At the r2SCAN level, CLa3Y2 in P6_3/mmc, hexagonal shows a largest atomic moment of 0.15 μB, a magnetisation of 0.04 T, a size of the spin polarisation at Fermi level of 6 % and a lead of parallel spins over the best other order of 17 meV per magnetic atom. At the G0W0 with spin-orbit coupling level, KNaTe in Pnma, orthorhombic shows a theoretical band gap of 3.71 eV. According to r2SCAN+rVV10, Na2ZnS2 in Ibam has a magnetic moment of 0.00 μB/atom. According to r2SCAN+rVV10, AgNO2 in Imm2, orthorhombic has a formation energy of -0.18 eV/atom. Experiment gives it a formation enthalpy of -10.77 kcal/mol (298 K). According to r2SCAN, SrMg3Tl in P4/nmm has a volume of 27.5 Å³/atom. At the r2SCAN level, Na3NbS4 in I-42m, tetragonal shows a volume of 28.2 Å³/atom. At the r2SCAN+rVV10 level, ZrBrCl in R3m shows a volume of 23.1 Å³/atom. According to r2SCAN, MgZn3O4 in Pm-3m has a theoretical least direct gap of 3.31 eV. Experiment gives Mg0.25Zn0.75O (alloy, wurtzite, P63mc) a band gap of 3.8 eV (film, 300 K, optical absorption). According to rev-vdW-DF2, ClGa in Cmcm, orthorhombic has a volume of 24.8 Å³/atom. According to r2SCAN, H6PtSr2 in Fm-3m, cubic has a formation energy of -0.53 eV/atom. At the r2SCAN level, Al2CaSe4 in P4/nbm, tetragonal shows a magnetic moment of 0.00 μB/atom. According to PBEsol with the coupling to phonons, SSbSe in P3m1, trigonal has a Sommerfeld coefficient γ of 8.65 mJ/(mol K²). At the PBE level, AlGaMg in Pnma, orthorhombic (wavelength: 633, thickness: 10) shows a chroma C* of 1, a share of sunlight that a flat surface absorbs of 24 %, a share of daylight that a film 10 nm thick passes of 8 % and a width of the hyperbolic range of photon energy of 0.00 eV. According to r2SCAN, Li2Te in Pnma, orthorhombic has a reflectance at 58.4 nm by TDDFT of 1.6 %, a reflectance at 30.4 nm by TDDFT of 0.00 %, a depth of absorption at 58.4 nm by TDDFT of 71.5 nm, a depth of absorption at 30.4 nm by TDDFT of 230.6 nm and a depth of absorption at 30.4 nm over that at 58.4 nm of 3.2. According to a learned potential, on a structure that the potential relaxed and DFT didn't, CdKTl in Imma, orthorhombic has a volume by a learned potential, on a structure that it relaxed and DFT didn't of 30.19 Å³ per atom, a formation energy by a learned potential, on a structure that it relaxed and DFT didn't of -0.079 eV per atom and an energy above rivals by a learned potential, on a structure that it relaxed and DFT didn't of 47 meV per atom. According to r2SCAN+rVV10, Bi2KLiNa4 in R-3m, rhombohedral has a volume of 27.7 Å³/atom. According to PBEsol, Al3BaLi in I4mm, tetragonal has a formation energy of -0.15 eV/atom. According to PBEsol, with HSE06's band energies, KNbSe2 in P63/mmc has a momentum relaxation time of electrons of 18 fs, an electron mobility from full matrix elements, along the best axis of 53 cm²/(V s), an electrons' density-of-states mass on HSE06's bands of 3.73 mₑ, a size of the Seebeck coefficient with 10¹⁸ electrons per cm³, by that model of 630 μV/K, a weighted electron mobility of 330 cm²/(V s) and an electron mobility along c, where the crystal is tetragonal, trigonal or hexagonal of 53 cm²/(V s). According to r2SCAN, YbTh(PO4)2 in Pc has a magnetic moment of 0.00 μB/atom. At the r2SCAN level, BCNa in P6_3/mmc, hexagonal shows a volume of 9.4 Å³/atom. At the r2SCAN+rVV10 level, F8InNa2Rh in P-1, triclinic shows a density of 4.33 g/cm³, an energy above competing phases of 20 meV/atom and a cohesive energy of 4.06 eV/atom. At the PBE level, S2SbTl in C2/c, monoclinic shows an electron mass in the lightest direction of 0.592 mₑ, an electron mass in the heaviest direction of 0.971 mₑ, a density-of-states mass of the electrons of 2.538 mₑ, an electrons' distance to the next band at their edge of 0.13 eV, a hole mass in the lightest direction of 0.453 mₑ and a hole mass in the heaviest direction of 1.068 mₑ. According to r2SCAN+rVV10, AuRbS2 in P4/mbm, tetragonal has a lowest optical vibration at Γ of 32 cm⁻¹ and a highest vibration at Γ, with the longitudinal shift of 360 cm⁻¹. At the r2SCAN level, F3HMgSr in Cmc2_1, orthorhombic shows a density of 3.54 g/cm³, an energy above competing phases of 28 meV/atom and a cohesive energy of 4.54 eV/atom.